A nanosheet of SnZnTe2 in R3m, No. 160 (1 layer) was studied in PBE0@PBE, where its calculated smallest direct gap equals 2.549 eV. A (110)-oriented surface of chalcopyrite beryllium silicon nitride (8.6 Å film) was studied in HSE06, where its calculated smallest direct gap equals 4.220 eV. Within PBE+D3(BJ), a sheet of BiSbSTe2 in R3m (3 layers) is found to have a calculated smallest direct gap of 0.260 eV. Within GLLB-SC, a nanosheet of ScSb3SeTe5 in Cm, No. 8 (2 layers) is found to have a calculated smallest direct gap of 0.749 eV. A sheet of In2Te5 in Cmc21 (2 layers) was studied in PBE0@PBE, where its calculated smallest direct gap equals 2.373 eV. Within r2SCAN, yttrium orthoaluminate (YAlO3) in R-3c, No. 167 is found to have a calculated smallest direct gap of 5.782 eV. Within HSE06, a (11-20)-oriented surface of ordered Mg0.5Zn0.5O in P3m1, No. 156 (9.9 Å film) is found to have a calculated smallest direct gap of 3.666 eV. Experimentally, Mg0.5Zn0.5O (alloy, P63mc) has a band gap of 4.5 eV (film). A (0001)-oriented surface of α-quartz germania (7.6 Å film) was studied in HSE06@PBE, where its calculated smallest direct gap equals 4.597 eV. Experimentally, bulk GeO2 (hexagonal, quartz type, P3121) has a band gap of 6.6 eV. A (11-20)-oriented surface of In3PAs2 in P3m1, No. 156 (4.2 Å film) was studied in PBE+D3(BJ), where its calculated smallest direct gap equals 1.938 eV. When bulk In3PAs2 (alloy, F-43m) is measured, the band gap is 0.7 eV (0 K, transmission edge and photoluminescence). Within PBE0@PBE, a sheet of Ge2SSe in Pmc21 (2 layers) is found to have a calculated smallest direct gap of 2.476 eV. As measured, bulk Ge2SSe (alloy, Pnma) has a smallest direct gap of 1.38 eV (polarised absorption and photoreflectance). Within PBE0@PBE, hexagonal cesium cadmium bromide is found to have a calculated smallest direct gap of 4.788 eV. Experiment gives it an optical gap of 4.1 eV (experimental value quoted from earlier work). A (11-20)-oriented surface of GeSnSSe in R3m, No. 160 (6.0 Å film) was studied in HSE06@PBE, where its calculated smallest direct gap equals 1.750 eV. Within rev-vdW-DF2, the (110) surface of CaCl2 in Fm-3m (11.7 Å film) is found to have a calculated smallest direct gap of 4.229 eV. In experiments on bulk CaCl2 (Pnnm), the band gap is 10.5 eV (single crystal, XPS and quantum yield). A (10-10)-oriented surface of w-indium nitride (12.4 Å film) was studied in HSE06, where its calculated smallest direct gap equals 0.833 eV. When bulk InN (P63mc) is measured, the band gap is 0.7 eV (approximate). A sheet of HAlO2 in Cmc21 (2 layers) was studied in HSE06@PBE, where its calculated smallest direct gap equals 6.055 eV. Within HSE06@PBE, a (110)-oriented surface of ordered Si0.5Sn0.5 in F-43m, No. 216 (4.3 Å film, hydrogen-capped) is found to have a calculated smallest direct gap of 2.614 eV. Within HSE06, BN in F-43m is found to have a calculated smallest direct gap of 10.61 eV. As measured, BN (hexagonal (layered), P63/mmc) has a smallest direct gap of 6.42 eV (film, 300 K, photocurrent excitation spectroscopy). Within r2SCAN, sodium lutetium sulfide (NaLuS2) in R-3m, No. 166 is found to have a calculated smallest direct gap of 3.660 eV. Within PBE, monoclinic HfO2 in P21/c is found to have a calculated smallest direct gap of 4.186 eV. When it is measured, the smallest direct gap is 5.61 eV (monoclinic, powder, 300 K, diffuse reflectance). Within r2SCAN, alpha-germanium selenide in Pnma, No. 62 is found to have a calculated smallest direct gap of 1.104 eV. Measurements on it find a smallest direct gap of 1.15 eV (single crystal, room-temperature absorption). Within HSE06@PBE, the (100) surface of SiGe in Imm2 (7.9 Å film, hydrogen-capped) is found to have a calculated smallest direct gap of 1.884 eV. A (11-20)-oriented surface of LiNbO3-type magnesium metasilicate (7.3 Å film) was studied in PBEsol, where its calculated smallest direct gap equals 3.390 eV. In experiments on bulk MgSiO3 (enstatite, Pbca), the band gap is 8.8 eV (300 K, normal-incidence specular reflectance). Within HSE06@PBE, a nanosheet of ordered GaSe0.5S0.5 in R3m, No. 160 (2 layers) is found to have a calculated smallest direct gap of 2.551 eV. AgSbBr4 in P2/m was studied in PBE+D3(BJ), where its calculated smallest direct gap equals 1.399 eV. Mo2Se3Te in Cm was studied in PBE, where its calculated smallest direct gap equals 1.071 eV. Measurements on Mo2Se3Te (alloy, P63/mmc) find an optical gap of 1.42 eV (1 layer, photoluminescence peak). Within HSE06, the (010) surface of Sc3InAlN5 in Imm2 (6.7 Å film) is found to have a calculated smallest direct gap of 2.071 eV. A (100)-oriented surface of ordered Ga0.2Al0.8P in I-4, No. 82 (4.3 Å film) was studied in PBE, where its calculated smallest direct gap equals 0.724 eV. A nanosheet of SiMoN2H4 in Amm2, No. 38 (2 layers) was studied in HSE06@PBE, where its calculated smallest direct gap equals 3.212 eV. A nanosheet of paraguanajuatite (bismuth(III) selenide) (3 layers) was studied in HSE06@PBE, where its calculated smallest direct gap equals 0.712 eV. In experiments on Bi2Se3 (tetradymite-type layered, R-3m), the optical gap is 0.63 eV (few layers, film, 3 layers, optical absorption). A (010)-oriented surface of Sr2PdO3 in Immm, No. 71 (6.0 Å film) was studied in HSE06, where its calculated smallest direct gap equals 0.459 eV. Within HSE06@PBE, rubidium lead iodide (RbPbI3) in Pnma, No. 62 is found to have a calculated smallest direct gap of 3.079 eV. Within rev-vdW-DF2, low cristobalite (silica) is found to have a calculated smallest direct gap of 6.153 eV. In experiments on SiO2 (P42/mnm), the optical gap is 8.75 eV (single crystal, 290 K, optical absorption threshold).